Calculated properties

crystal, space group, system, theory, remark, result, expt.
orthorhombic BaS4SnSr, Ama2, -, HSE06, -, highest zone-center phonon frequency of the computed cell 363.3 cm⁻¹; enthalpy of mixing ΔH_mix from the Ama2 end members Sr2SnS4 and Ba2SnS4 -3.657 meV atom⁻¹, -
tetragonal CsKO2Zn, I4mm, -, PBEsol, -, highest zone-center phonon frequency of the computed cell 760.8 cm⁻¹, -
Li3RhO4, Cmmm, -2% biaxial strain in the (010) plane, revPBE0, -, highest zone-center phonon frequency of the computed cell 709.5 cm⁻¹; maximum spin magnetic moment on a single atom 0.992 Bohr magnetons; strain energy per atom 3.769 meV atom⁻¹; mean biaxial stress (tension positive) -3.493 GPa, -
triclinic BrCl4Hf2I3, P1, -, HSE06+D3, -, highest zone-center phonon frequency of the computed cell 295.8 cm⁻¹; enthalpy of mixing ΔH_mix from the P2/c end members HfCl2Br2 and HfCl2I2 1.092 meV atom⁻¹, -
tetragonal Al3CuPt2, P4/mmm, -, PET-MAD-S 1.6 (machine-learned potential), -, highest zone-center phonon frequency of the computed cell 357.8 cm⁻¹, -
tetragonal MnSnSr, P4/nmm, -, r2SCAN+rVV10, -, highest zone-center phonon frequency of the computed cell 194.6 cm⁻¹; maximum spin magnetic moment on a single atom 4.321 Bohr magnetons, -
AgCrO2, Cmcm, -, HSE06, -, highest zone-center phonon frequency of the computed cell 691.3 cm⁻¹; maximum spin magnetic moment on a single atom 2.614 Bohr magnetons, -
monoclinic AlAs6BGa2Y2, C2, -, PBEsol, -, highest zone-center phonon frequency of the computed cell 501.6 cm⁻¹, -
AsP3O4F4, P1, -, rVV10, -, highest zone-center phonon frequency of the computed cell 856.7 cm⁻¹; enthalpy of mixing ΔH_mix from the Cc end members AsOF and POF -2.742 meV atom⁻¹, -
orthorhombic Ge, Cmcm, -, PET-MAD-S 1.6 (machine-learned potential), -, highest zone-center phonon frequency of the computed cell 290.4 cm⁻¹, -
trigonal Au2Pt, P-3m1, -, EAM (force field), -, highest zone-center phonon frequency of the computed cell 137.9 cm⁻¹, -
monoclinic Cl3Cs2FKRb, Pm, -, r²SCAN, -, highest zone-center phonon frequency of the computed cell 172.6 cm⁻¹; enthalpy of mixing ΔH_mix from the P2/m end members Cs2RbKF4 and Cs2RbKCl4 41.31 meV atom⁻¹, -
NaLi2Bi, Immm, -, SevenNet-0 (machine-learned potential), -, highest zone-center phonon frequency of the computed cell 264.2 cm⁻¹, -
monoclinic BaO6SbScSr, Cm, -, SevenNet-l3i5 (machine-learned potential), -, highest zone-center phonon frequency of the computed cell 727.1 cm⁻¹, -
monoclinic CuGaO8W2, C2/c, -, HSE06, -, highest zone-center phonon frequency of the computed cell 925.0 cm⁻¹, -
kagome-staircase Ni3O8V2, -, -, PBEsol, -, highest zone-center phonon frequency of the computed cell 813.6 cm⁻¹; maximum spin magnetic moment on a single atom 1.485 Bohr magnetons, "ordered moment 2.4 μB (single crystal, for Ni, 0.1 K, single-crystal neutron diffraction)"
trigonal Br6VZr, P-31m, under 3 GPa pressure, rVV10, -, highest zone-center phonon frequency of the computed cell 276.1 cm⁻¹; maximum spin magnetic moment on a single atom 2.330 Bohr magnetons, -
monoclinic HgMg3S2Te2, Cm, at the lattice parameters of HgMn3S2Te2, PBEsol, -, highest zone-center phonon frequency of the computed cell 415.1 cm⁻¹, -
monoclinic SSeSi, Cc, -, PET-OMat-S (machine-learned potential), -, highest zone-center phonon frequency of the computed cell 502.9 cm⁻¹, -
tetragonal AgInSe4Sn, I-4, -, HSE06, -, highest zone-center phonon frequency of the computed cell 237.9 cm⁻¹, -
Ag3AlGa2S6, P31m, -, HSE06, -, highest zone-center phonon frequency of the computed cell 390.3 cm⁻¹; enthalpy of mixing ΔH_mix from the P3m1 end members AgAlS2 and AgGaS2 1.128 meV atom⁻¹, -
CaIn2Zn3, P4/mmm, -, HSE06, -, highest zone-center phonon frequency of the computed cell 177.7 cm⁻¹, -
orthorhombic AlBGaSb3, Imm2, -, MACE-MPA-0 (machine-learned potential), -, highest zone-center phonon frequency of the computed cell 397.4 cm⁻¹, -
BiPS, P1, -, r2SCAN+D3(BJ), "doubtful: the cells may differ in a second way, such as a distortion that only some of them made, so their differences needn't come from the stated change", highest zone-center phonon frequency of the computed cell 462.0 cm⁻¹, -
In2AlGaPAs3, Cm, -, r²SCAN, -, highest zone-center phonon frequency of the computed cell 385.1 cm⁻¹; enthalpy of mixing ΔH_mix from the Fmm2 end members In2Al2PAs3 and In2Ga2PAs3 1.156 meV atom⁻¹, -
infinite-layer CaCuO2, -, -, r²SCAN, -, highest zone-center phonon frequency of the computed cell 598.7 cm⁻¹, -
orthorhombic Hg3Te4Zn, Amm2, -, PET-OMat-S (machine-learned potential), -, highest zone-center phonon frequency of the computed cell 148.6 cm⁻¹, -
InBN2, P-4m2, -, PBEsol, -, highest zone-center phonon frequency of the computed cell 881.1 cm⁻¹, -
tetragonal BaClF5Si, I4mm, -, r²SCAN, -, highest zone-center phonon frequency of the computed cell 741.9 cm⁻¹, -
rhombohedral CaIO6RbSr, R3, -, r2SCAN+D4, -, highest zone-center phonon frequency of the computed cell 727.7 cm⁻¹; enthalpy of mixing ΔH_mix from the R-3 end members RbSr2O6I and RbCa2O6I 10.99 meV atom⁻¹, -
monoclinic Cs2H2STe, Pm, -, HSE06, -, highest zone-center phonon frequency of the computed cell 2681 cm⁻¹, -
cubic CaSe4Sn3, Pm-3m, -, PBEsol, -, highest zone-center phonon frequency of the computed cell 179.7 cm⁻¹, -